BiAlSeCl4 (I-4): calculated and measured properties

Volume: calculated: r2SCAN+rVV10 28.34 Å³/atom | expt.: 28.73 Å³/atom (diffraction)